At the PBEsol level, a delta′-Ti2N(001) slab [No. 141] (4.4 Å thick layer) shows an E_vac − E_F of 3.4 eV.
According to PBEsol, the (001) surface of orthorhombic LaMnSi2 (lanthanum manganese silicide) [No. 63] (4.0 Å thick layer) has an E_vac − E_F of 3.6 eV.
At the PBE level, a rock-salt TiC(001) slab [No. 225] (12.9 Å thick layer) shows an E_vac − E_F of 4.5 eV. Measurements on it find a work function of 3.8 eV ((001) face, experiment quoted from Oshima et al.).
According to vdW-DF-cx, the (110) surface of NbRu2Al [Fm-3m] (8.6 Å film) has an E_vac − E_F of 4.4 eV.
At the PBEsol level, the (100) surface of monoclinic WAs2 (tungsten arsenide) [No. 12] (16.0 Å thick layer) shows an E_vac − E_F of 4.7 eV.
At the r²SCAN level, the (11-20) surface of SnHfGe2 [R3m] (17.4 Å film) (remark: doubtful: the cells may differ in a second way, such as a distortion that only some of them made, so their differences needn't come from the stated change) shows an E_vac − E_F of 4.4 eV.
At the optB88-vdW level, a rhombohedral TiTaCAl(11-20) slab [No. 160] (6.1 Å thick layer) shows an E_vac − E_F of 3.8 eV.
At the PBE level, a B2 PdCu(110) slab [No. 221] (6.3 Å thick layer) shows an E_vac − E_F of 5.0 eV.
At the RPBE level, a hexagonal Hf-Al compound HfAl(11-20) slab [No. 187] (10.7 Å thick layer) shows an E_vac − E_F of 3.2 eV.
According to r²SCAN, a dhcp Al(0001) slab (4.7 Å thick layer) has an E_vac − E_F of 4.2 eV. In the lab, Al (Fm-3m) shows a work function of 4.17 eV (measured in UHV).
According to LDA, the Sc_V defect in a sheet of VF4 (vanadium fluoride) (1 in every 4 substituted) has an E_vac − E_F of 7.9 eV.
At the PBEsol level, an orthorhombic Sr-Pb compound SrPb(010) slab [No. 63] (18.3 Å thick layer) shows an E_vac − E_F of 2.3 eV.